Computed values

| compound | space group | system | theory | remark | result | experimental value |
|---|---|---|---|---|---|---|
| rhombohedral Hf<sub>2</sub>TaN<sub>2</sub> | R3m, no. 160 | - | PET-MAD-S 1.6 (machine-learned potential) | - | formation energy -1.27 eV/atom | - |
| trigonal PbRuTeO<sub>6</sub> | P312, no. 149 | -1% biaxial strain in the (0001) plane | HSE06 | - | calculated bandgap energy 1.72 eV | - |
| hexagonal NaIrTe<sub>2</sub> | P6<sub>3</sub>/mmc, no. 194 | +1.5% biaxial strain in the (0001) plane | HSE06 | without LO-TO splitting | highest optical phonon frequency at Γ 182 cm-1 | - |
| tetragonal LaSc<sub>2</sub>RhZn<sub>2</sub> | I4mm, no. 107 | - | PBEsol+DMFT | - | largest persistent d-electron local moment in the paramagnet 0.051 μB; largest instantaneous d-electron local moment 1.185 μB; QP mass enhancement 1.015 | - |
| tetragonal Fe<sub>2</sub>Sb | P4/nmm, no. 129 | - | HSE03 | - | N(E) within ~0.4 eV of E<sub>F</sub> 0.388 states/eV per atom; spin polarization near the Fermi level -30.91 %; maximum local spin moment 3.146 μB | - |
| orthorhombic Nb<sub>11</sub>Cu | Immm, no. 71 | - | HSE06 | - | calculated bandgap energy 0.00 eV | - |
| FeRh2In | P4/mmm | at 3 GPa | SevenNet-l3i5 (machine-learned potential) | doubtful: it relaxed to a cell whose proportions differ from the given one's by over 8% | lowest zone-center optical phonon frequency (negative if imaginary) 29.30 cm-1 | - |
| tetragonal Co<sub>4</sub>Al<sub>3</sub>Ge | P4/mmm, no. 123 | -3% biaxial strain in the (001) plane, other dimensions held | MACE-MPA-0 (machine-learned potential) | without LO-TO splitting | highest optical phonon frequency at Γ 428 cm-1 | - |
| tetragonal Mg<sub>2</sub>Zr<sub>2</sub>Zn | I4/mmm, no. 139 | - | r2SCAN+rVV10+SOC | - | calculated bandgap energy 0.00 eV | - |
| rhombohedral MgSnS<sub>2</sub> | R-3m, no. 166 | at 2 GPa | PBEsol | - | atomic volume 20.1 A^3/atom | - |
| trigonal ordered Mg<sub>0.5</sub>Hg<sub>0.5</sub>S | P3m1, no. 156 | - | SevenNet-0 (machine-learned potential) | - | lowest zone-center optical phonon frequency (negative if imaginary) 21.05 cm-1 | - |
| Nb3CN2 | Ima2 | - | r2SCAN | - | N(E) within ~0.4 eV of E<sub>F</sub> 0.262 states/eV per atom | - |
| tetragonal NbMoRh<sub>2</sub>Al<sub>4</sub> | P-4m2, no. 115 | - | HSE12s | - | N(E) within ~0.2 eV of E<sub>F</sub> 0.470 states/eV per atom | - |
| orthorhombic Ir<sub>5</sub>Pt | Cmmm, no. 65 | -1% biaxial strain in the (001) plane | HSE06 | without LO-TO splitting | highest optical phonon frequency at Γ 210 cm-1 | - |
| cubic Be<sub>4</sub>SO<sub>7</sub> | F-43m, no. 216 | - | PBEsol | - | electron effective mass 0.34 m₀ | - |
| orthorhombic lutetium vanadate | Cmcm, no. 63 | - | PBEsol+DMFT | - | largest persistent d-electron local moment in the paramagnet 0.080 μB; largest instantaneous d-electron local moment 1.477 μB | - |
| triclinic BaSrB<sub>2</sub>Se<sub>5</sub> | P1, no. 1 | - | RS-DDH | - | calculated bandgap energy 3.52 eV | - |
| chalcopyrite zinc tin diphosphide | - | - | r2SCAN | - | length of lattice vector a 5.647 Å; c lattice constant 11.32 Å; density 4.527 g cm⁻³; average nearest-neighbor distance 2.414 Å | a = 5.65, c = 11.3 Å, density = 4.527 g/cm³ (chalcopyrite, X-ray) |
| niggliite (PtSn) | - | - | revTPSS | - | atomic volume 20.1 A^3/atom | volume = 19.81 Å³/atom (diffraction) |
| Pb3Si11 | I-4m2 | - | PBEsol | - | bulk modulus 71 GPa | - |
| tetragonal RuRh<sub>2</sub>Al<sub>3</sub> | P4/mmm, no. 123 | - | r2SCAN+rVV10+SOC | - | N(E) within ~0.2 eV of E<sub>F</sub> 0.250 states/eV per atom | - |
| monoclinic Ba<sub>2</sub>GeTe<sub>5</sub> | Cm, no. 8 | - | PBEsol | - | average distance from Ba to its 10 nearest neighbors 3.692 Å | - |
| cubic LiYPtSi | F-43m, no. 216 | - | LDA | - | lowest zone-center optical phonon frequency (negative if imaginary) 147.9 cm-1 | - |
| Mg2Cu3P | R-3m | - | PBEsol | - | C<sub>33</sub> 198.3 GPa; C<sub>44</sub> 50.64 GPa; Poisson's ratio from the Hill-averaged bulk and shear moduli 0.265; longitudinal sound velocity v<sub>l</sub> (polycrystalline) 5.806 km s⁻¹; polycrystalline transverse sound velocity 3.284 km s⁻¹; elastic Debye temperature θ<sub>D</sub> 453.6 K | - |
| rhombohedral CdHg<sub>2</sub>Zn<sub>2</sub>S<sub>5</sub> | R3m, no. 160 | on the lattice of MgHg2Zn2S5 | r2SCAN | - | average nearest-neighbor distance 2.401 Å; mean bond length between the Cd site and its 4 nearest neighbours 2.494 Å | - |
| orthorhombic GaAlB<sub>2</sub>Sb<sub>4</sub> | Pmm2, no. 25 | +1% biaxial strain in the (001) plane | r2SCAN | - | length of lattice vector a 4.041 Å; unit cell dimension b 8.082 Å; c lattice constant 5.799 Å; density 5.308 g cm⁻³; average nearest-neighbor distance 2.434 Å; shortest center-to-vertex distance in the Sb coordination polyhedron 2.373 Å | - |
| Fe2AlGaGe2 | P4mm | - | SevenNet-l3i5 (machine-learned potential) | - | atomic volume 14.6 A^3/atom | - |
| trigonal Ni<sub>2</sub>Ga<sub>2</sub>Sn | P-3m1, no. 164 | -4.5% biaxial strain in the (0001) plane | HSE06 | - | atomic volume 14.4 A^3/atom | - |
| tetragonal AgInSiSe<sub>4</sub> | I-4, no. 82 | - | PBEsol | doubtful | static relative permittivity 11.6 | - |
| La3Ga2 | I4/mmm | +3% biaxial strain in the (001) plane | HSE06 | - | calculated bandgap energy 0.00 eV | - |
| rhombohedral Na<sub>2</sub>SrPbI<sub>6</sub> | R3, no. 146 | - | r2SCAN+SOC | - | formation energy -1.50 eV/atom | - |
| hexagonal gallium mononitride | - | +2.4% uniaxial strain along [1-100] | PBEsol | - | lowest zone-center optical phonon frequency (negative if imaginary) 137.1 cm-1; average κ<sub>L</sub> at 300 K 194.4 W m⁻¹ K⁻¹; in-plane (⊥ c) lattice thermal conductivity at 300 K 194.5 W m⁻¹ K⁻¹; c-axis lattice thermal conductivity at 300 K 194.1 W m⁻¹ K⁻¹; orientation-averaged phonon thermal conductivity at 300 K for isotopically pure material 261.5 W m⁻¹ K⁻¹ | GaN (P63mc): thermal conductivity = 2 W/(cm K) (single crystal, 1e+18 carriers per cm³, in the basal plane, 298 K, n-type, laser flash), thermal conductivity = 2 W/(cm K) (single crystal, 1e+18 carriers per cm³, along c, 298 K, n-type, laser flash); unstrained GaN (P63mc): thermal conductivity = 2.3 W/(cm K) (bulk) |